DFT-LDA predicts that Li2MoBr6 [R-3, rhombohedral] (remark: doubtful: it includes the strain energy of another functional's geometry) has a heat of formation of -1.3 eV/atom.
DFT (PBEsol) gives platinum monogermanide [P3m1, trigonal] (at the lattice parameters of SnGe) a DOS within ~0.2 eV of EF of 0.895 states/eV per atom.
r2SCAN meta-GGA predicts that TiMnCoGe [F-43m, cubic] has a cell parameter a of 5.768 Å, a ρ_calc of 8.110 g/cm3 and an average nearest-neighbour interatomic distance of 2.498 Å.
DFT (PBEsol) gives MoAg3 [Pmmm, orthorhombic] (remark: doubtful) a Fermi velocity averaged over the Fermi surface of 3.488 10⁵ m/s.
Buckingham (force field) predicts that anatase TiO2 [I41/amd] (+0.8% biaxial strain in the (001) plane) has an E(ε) − E(0) of 1.906 meV/atom and an average in-plane normal stress (+ tensile, − compressive) of 3.331 GPa.
r2SCAN-L predicts that ordered Ga0.75Al0.25Sb0.75As0.25 [Cm, monoclinic] has a directionally averaged hole effective mass (harmonic mean) of 0.106 m_e.
DFT (PBEsol) predicts that CaLi2SiSTe3 [Cm, monoclinic] has a speed of sound (shear waves, polycrystal) of 1.848 km/s and a Debye temperature from elastic constants of 208.7 K.
LAK predicts that K2NiF4-type strontium orthotitanate has a volume of 14 Å³/atom. Experiment gives Sr2TiO4 (I4/mmm) a volume of 13.58 Å³/atom (diffraction).
MEAM (force field) predicts that Pt [Fm-3m] (+1% uniaxial strain along [111]) has an E(ε) − E(0) of 0.972 meV/atom and a σ_uniaxial (tensile > 0) of 2.056 GPa.
SevenNet-l3i5 (machine-learned potential) gives TaV2MoO6 [R3, rhombohedral] (7.5 GPa) (remark: without LO-TO splitting) a maximum zone-center phonon frequency (no LO-TO splitting) of 711 cm-1.
r2SCAN meta-GGA predicts that ordered Ta0.5Nb0.5Zn [P4/mmm, tetragonal] (remark: doubtful) has a Fermi velocity averaged over the Fermi surface of 6.218 10⁵ m/s.
r2SCAN+rVV10 gives BaCrF6 [R-3m, rhombohedral] (12 GPa) a spin polarisation near the Fermi level of 100 % and a largest atomic spin magnetic moment of 1.752 μB.
AM05 predicts that lithium orthotantalate [I-42m, tetragonal] has a theoretical band-gap energy of 5.3 eV. When Li3TaO4 (alloy, Fm-3m) is measured, the band gap is 4.65 eV.
r2SCAN meta-GGA predicts that Zn2Cd5Te7 [Imm2, orthorhombic] has a theoretical band-gap energy of 1.3 eV.
PET-OMat-S (machine-learned potential) predicts that Hf4N [Pm-3m, cubic] (-2.25% [001] uniaxial strain, lateral dimensions fixed) has an E(ε) − E(0) of 6.771 meV/atom and a σ_uniaxial (tensile > 0) of -5.483 GPa.
HSE06+D3(BJ) predicts that Sn2S2SeTe [P3m1] (+1% uniaxial strain along [1-100], other dimensions held) has a theoretical band-gap energy of 0.0 eV.